Simulation summary

## BiIn2Sb (space group Cmmm, no. 65)
r²SCAN+rVV10 results
net spin moment: 0.0 μB per atom

## Fe2Ta3Si (space group Pc, no. 7)
DFT-r2SCAN results
net spin moment: 0.0 μB per atom

## ScW2Ge (space group P42/n)
DFT-r2SCAN results
net spin moment: 0.0 μB per atom

## CuFeO2 (space group Amm2)
r²SCAN+U results
net spin moment: 0.0 μB per atom
measured: CuFeO2 (delafossite, rhombohedral, R-3m): saturation moment per atom = 1.25 μB (powder, in a saturating field, 8 K, pulsed-field magnetization)

## Mg3Y2P4 (space group P2_1/c, no. 14)
r²SCAN+rVV10 results
net spin moment: 0.0 μB per atom

## AlFeTi (space group Cmcm, no. 63)
DFT-PBEsol results
net spin moment: 0.3 μB per atom

## ZrPdCoO6 (space group Pca2_1, no. 29)
r²SCAN+U results
remark: the magnetic order is undecided
net spin moment: 0.1 μB per atom

## ZnRuF7 (space group C2/m)
r²SCAN+rVV10 results
net spin moment: 0.0 μB per atom